DFT results

Task: estimate the G0W0 with the Bethe-Salpeter equation (from r2SCAN) result for rubidium peroxide (Rb$_{2}$O$_{2}$) in Immm.
Answer: computed G0W0+BSE optical gap 3.49 eV, energy of the lowest-lying direct excitonic state at the G₀W₀+BSE level 3.55 eV and computed excitonic binding energy entering the optical bandgap 1.06 eV

Q: What does GGA-PBE give for BaMgHgSb$_{2}$ in P3m1?
A: The ΔE$_{f}$ is -0.61 eV/atom.

Task: estimate the r²SCAN result for HfOCl$_{2}$F in P4$_{2}$/mmc.
Answer: ΔE$_{f}$ -2.42 eV/atom

Q: What does r²SCAN give for W$_{2}$ReN$_{3}$ in P4/mmm?
A: The bulk modulus B is 382 GPa.

Q: What does r2SCAN+U give for C2/c clinoferrosilite (ferrous metasilicate)?
A: The volume is 10.8 Å³ per atom.
Experiment gives FeSiO3 (Pbca) a volume of 10.94 Å³/atom (297 K, diffraction).

Task: estimate the r²SCAN result for Yb$_{2}$U$_{7}$O$_{3}$N$_{6}$ in I4/mmm (remark: the magnetic order is undecided).
Answer: max. atomic moment 1.65 Bohr magnetons, J$_{s}$ 0.00 T, magnitude of the spin polarisation P at the Fermi energy 0.0 % and FM stabilisation energy against the most favourable competing order -2 meV per magnetic atom

Task: estimate the r2SCAN+U result for Mn$_{2}$MoO$_{4}$ in C2/m.
Answer: volume 12.6 Å³ per atom

Q: What does r2SCANh give for ZnGa$_{2}$GeN$_{4}$ in P$\bar{4}$2m?
A: The computed energy gap is 2.55 eV.
In experiments on ZnGa2GeN4 (alloy, P63mc), the band gap is 3.02 eV.

Task: estimate the HSE06+D3 result for aluminum oxybromide (AlOBr) in Pca2$_{1}$.
Answer: magnetic moment per atom 0.00 μB/atom

Q: What does r²SCAN give for SbSeOF$_{7}$ in Cm?
A: The magnetic moment per atom is 0.00 μB/atom.

Task: estimate the r²SCAN result for Sr$_{2}$GdPd$_{4}$As$_{4}$ in Pmmm.
Answer: ΔE$_{f}$ -1.01 eV/atom

Q: What does r²SCAN give for Rh$_{2}$FeGa in Fm$\bar{3}$m?
A: The max. atomic moment is 3.42 Bohr magnetons, the J$_{s}$ is 0.97 T, the magnitude of the spin polarisation P at the Fermi energy is 76 % and the FM stabilisation energy against the most favourable competing order is 115 meV per magnetic atom.

Task: estimate the GGA-PBE result for ScRhP in P-62m.
Answer: ΔE$_{f}$ -1.30 eV/atom

Q: What does r²SCAN give for Sm$_{3}$AgC in Pm$\bar{3}$m (remark: 4f moments left out; the magnetic order is undecided)?
A: The max. atomic moment is 0.10 Bohr magnetons, the J$_{s}$ is 0.07 T, the magnitude of the spin polarisation P at the Fermi energy is 28 % and the FM stabilisation energy against the most favourable competing order is 1 meV per magnetic atom.

Task: estimate the r²SCAN result for Pd$_{5}$Sn$_{3}$ in P6$_{3}$/mcm.
Answer: mass density 10.20 g/cm³, decomposition energy (negative if stable) 91 meV/atom, cohesive energy 4.22 eV/atom and electronic density of states at the Fermi level N(E$_{F}$) 0.38 per eV per atom

Q: What does r²SCAN give for Tl2Pb7S10 in P-3m1?
A: The volume is 27.4 Å³ per atom.

Task: estimate the r²SCAN result for Mo2P3 in P63/mmc.
Answer: mass density 6.07 g/cm³, decomposition energy (negative if stable) 18 meV/atom, cohesive energy 4.88 eV/atom and electronic density of states at the Fermi level N(E$_{F}$) 0.15 per eV per atom

Task: estimate the GGA-PBE result for KNdTe2 in Fd-3m (remark: 4f moments left out).
Answer: magnetic moment per atom 0.00 μB/atom

Task: estimate the GGA-PBE result for OsBe$_{2}$ in I4/mmm.
Answer: magnetic moment per atom 0.00 μB/atom

Q: What does r2SCAN+U give for K2MnBr5 in P4/mmm?
A: The mass density is 3.22 g/cm³, the decomposition energy (negative if stable) is 61 meV/atom and the electronic density of states at the Fermi level N(E$_{F}$) is 0.17 per eV per atom.

Task: estimate the r²SCAN result for CsNaCu6S4 in C2/m.
Answer: magnetic moment per atom 0.00 μB/atom

Task: estimate the r²SCAN result for Y4CO2Se2 in R-3m.
Answer: ΔE$_{f}$ -2.52 eV/atom

Task: estimate the HSE06+D3 result for Tl$_{4}$SnSe$_{3}$ in I4/mcm.
Answer: computed energy gap 0.00 eV

Task: estimate the r2SCAN+rVV10 result for LuAuSe2 in Pnnm.
Answer: mass density 9.12 g/cm³, decomposition energy (negative if stable) 95 meV/atom and cohesive energy 4.66 eV/atom